Simulation summary

We ran r2SCAN+U on Cr2VO7 in P1 (element: Li) and found that its theoretical band gap after filling with lithium is 0.68 eV.

When Na2CaS2 in Pbcn is calculated with DFT (r2SCAN), the net magnetic moment μ is 0.0 μB/atom.

We ran DFT (r2SCAN) on YCo4Al in Cmmm and found that its net magnetic moment μ is 0.0 μB/atom. In the lab, YCo4Al (alloy, P6/mmm) shows a saturation moment per atom of 0.7 μB (4 K, magnetisation to 9 T).

We ran DFT (r2SCAN) on K2P4O11 in P1 and found that its net magnetic moment μ is 0.0 μB/atom.

We ran PBE0 on Na(ClO4)He4 in Amm2 and found that its theoretical band-gap energy is 8.8 eV.

We ran hybrid DFT (HSE06) on LiSO3F (lithium fluorosulfate) in C2/m and found that its theoretical band-gap energy is 8.0 eV.

When Se3I2Br2 in P-1 is calculated with r2SCAN+rVV10, the net magnetic moment μ is 0.0 μB/atom.

We ran DFT (r2SCAN) on ZrNbNi4Si4 in P4/mmm and found that its theoretical density is 6.70 g/cm^3, its E_compound − E_competing phases is 35 meV per atom, its atomisation energy per atom is 5.65 eV atom⁻¹ and its DOS at EF is 0.63 per eV per atom.

When Cm2Ti2O7 in Fd-3m is calculated with DFT (r2SCAN), the maximum magnetic moment on an individual atom is 6.25 μB, the saturation magnetisation μ_0M_s is 0.00 T and the FM stabilisation energy against the most favourable competing order is -23 meV per magnetic atom.

We ran DFT (r2SCAN) on YbMgGe in Pnma and found that its E_f is -0.7 eV atom⁻¹.

When SrRh5Si3 in Cmcm is calculated with DFT (r2SCAN), the E_f is -0.7 eV atom⁻¹.

We ran DFT (r2SCAN) on Y3NiAl5 in P-62m and found that its E_f is -0.6 eV atom⁻¹.

We ran r2SCAN+U on FeTiO3 (ferrous titanate) in Cc and found that its maximal altermagnetic spin-splitting energy is 0.07 eV, its average altermagnetic spin splitting is 0.019 eV and its altermagnetic (AM) stabilisation energy ΔE = min(E_non-AM) − min(EAM) is 1.3 meV per magnetic atom.

We ran DFT (r2SCAN) on TaVW2B6 in Amm2 and found that its theoretical density is 11.94 g/cm^3, its atomisation energy per atom is 7.15 eV atom⁻¹ and its DOS at EF is 0.36 per eV per atom.

When Ag2GaAlTe4 in I-4 is calculated with DFT (r2SCAN), the volume per atom is 31 Å3/atom.

When K5CuO2I2 in Pbam is calculated with hybrid DFT (HSE06), the theoretical band-gap energy is 2.9 eV.